Experiment gives RuSb2 (Pnnm) a band gap of 0.29 eV (marcasite, single crystal, electrical resistivity). r²SCAN gives marcasite-type RuSb₂ a calculated band gap of 0.15 eV.
GGA-PBEsol predicts that SnSi₂ (P3m1) has a volume of 24.5 Å³ per atom.
PW91 predicts that Zn3HgTe4 (Amm2) (Ima2 order) (remark: doubtful: it includes the strain energy of another functional's geometry) has an energy relative to the P-43m order of 4.264 meV/atom.
GGA-PBE gives Bi₂RuScO₆ (P4/mmm) (at 8 GPa) a lattice constant a of 3.950 Å, a lattice constant c of 7.986 Å, a density of 8.794 g/cm³, a mean distance to the nearest neighbour of 2.126 Å and a mean distance from the Sc site to its 6 nearest neighbours of 1.997 Å.
r²SCAN predicts that Hg4SeTe3 (P3m1) has a volume of 34.1 Å³ per atom.
In experiments on NbC (Fm-3m), the volume is 11.16 Å³/atom (diffraction). SevenNet-l3i5 (machine-learned potential) predicts that rock-salt NbC (Fm-3m) has a volume of 11.4 Å³ per atom.
MACE-MPA-0 (machine-learned potential) predicts that MgZnO₂ (Cm) (-1% biaxial strain in the (010) plane) has a volume of 12.2 Å³ per atom.
Measurements on unstrained CsCu2Br3 (Cmcm) find a volume of 29.52 Å³/atom (diffraction). PET-OMAD-S (machine-learned potential) predicts that CsCu2Br3 (Cmcm) (+1% uniaxial strain along [010]) has a volume of 28.0 Å³ per atom.
GGA-PBE gives WN (P63mc) an elastic Debye temperature of 334.7 K.
GGA-PBE predicts that Sc₃Ni₆Bi₂Sb₃ (Pmmn) has a net magnetic moment of 0.00 μB per atom.
PBE+D3 gives SrLa₂Cu₂O₆ (I4/mmm) a density of states within about 0.4 eV of the Fermi level of 0.173 states/eV per atom.
GGA-PBEsol predicts that Fe₂NF (R3̄m) has a net magnetic moment of 0.72 μB per atom.